Simulation summary

At the PBE level, CsTlBr3 [Pm-3m] (+1.5% uniaxial strain along [110]) shows a calculated energy gap of 0.00 eV. According to PBE, WAl$_4$ [I4/m, no. 87] (biaxially strained by -1.2% in the (100) plane) has a calculated energy gap of 0.00 eV. According to rev-vdW-DF2, a nanosheet of GeO (remark: doubtful: it relaxed to a cell whose proportions differ from the given one's by over 8%) has a calculated energy gap of 2.99 eV. According to PBE, a sheet of GeCrTe3 has a calculated energy gap of 0.37 eV. At the WC level, ordered RuGe$_{0.25}$Si$_{0.75}$ [R3, no. 146] shows a calculated energy gap of 0.19 eV. According to PBE+D3(BJ), RbAgO [I4/mmm, no. 139] has a calculated energy gap of 1.56 eV. According to PBEsol, Nb4ZrN5 [R-3m] (on the lattice of Hf4ZrN5) has a calculated energy gap of 0.00 eV. At the GLLB-SC level, orthorhombic ZnSnN$_2$ [Pna2$_1$, no. 33] shows a calculated energy gap of 0.89 eV. According to GW (G0W0@PBE), tetragonal PbTiO$_3$ has a calculated energy gap of 3.49 eV. At the HSEsol level, BiTeCl [P63mc] (+1.5% uniaxial strain along [0001], other dimensions held) shows a calculated energy gap of 1.76 eV. Experimentally, BiTeCl (P63mc) has a band gap of 0.77 eV (an absorption edge that doping may raise slightly, at 5 K, by infrared transmission, on thin flakes). According to TPSS, Mg2GeZnS4 [P4mm] (+4.5% shear strain between [100] and [001]) has a calculated energy gap of 0.00 eV. At the PBE level, AlBN$_2$ [Cm, no. 8] (+1% biaxial strain parallel to (001), zero out-of-plane strain) shows a calculated energy gap of 2.27 eV.